Simulation summary

Formula	Symmetry	System	Theory	Volume per atom [Å³ per atom]	experimental value
K4ZnP2	#166	+0.5% equibiaxial strain in (0001)	CHGNet 0.3.0 (machine-learned potential)	34.0	unstrained K4ZnP2 (R-3m): volume = 34.53 Å³/atom (diffraction)
CdGa2S4	Cccm	-	DFT (PBEsol)	20.6	CdGa2S4 (I-4): volume = 22.37 Å³/atom (diffraction)
rock-salt TiC	#225	-	DFT (PBE)	10.2	volume = 10.13 Å³/atom (diffraction)
SrCaHf2O6	#123	-	DFT (PBE)	14.1	-
WPO5	#62	-	PET-MAD-S 1.6 (machine-learned potential)	14.1	WPO5 (Pna21): volume = 13.67 Å³/atom (diffraction)
Zn2STe	P-4m2	-1.5% biaxial strain in the (110) plane	PET-OMAD-S (machine-learned potential)	23.1	-
ZnTiWO6	Cm	-	MACE-MPA-0 (machine-learned potential)	12.3	-
Sc5AlN6	#10	-	DFT (PBEsol)	10.7	-
HfMoO5	#31	under 4 GPa	DFT (PBE)	14.2	-
trirutile-type Li2TiF6	-	-4.5% equibiaxial strain in (001)	DFT (PBEsol)	10.0	unstrained Li2TiF6 (P42/mnm): volume = 10.64 Å³/atom (diffraction)
cassiterite (SnO2)	-	Imma input geometry	PET-MAD-S 1.6 (machine-learned potential)	12.1	volume = 11.97 Å³/atom (diffraction)
HfZrO4	#115	+1.5% equibiaxial strain in (100)	DFT (PBEsol)	11.2	-
MgZnO2	Pmn21	-	DFT (PBEsol)	11.9	-
MnPtSb	#216	-	SevenNet-l3i5 (machine-learned potential)	20.2	volume = 19.96 Å³/atom (diffraction)
MgTaNbO6	P-421m	-3.6% biaxial strain in the (001) plane	PET-OMat-S (machine-learned potential)	11.3	-
BaSrIrO4	#107	-	MACE-MPA-0 (machine-learned potential)	15.1	-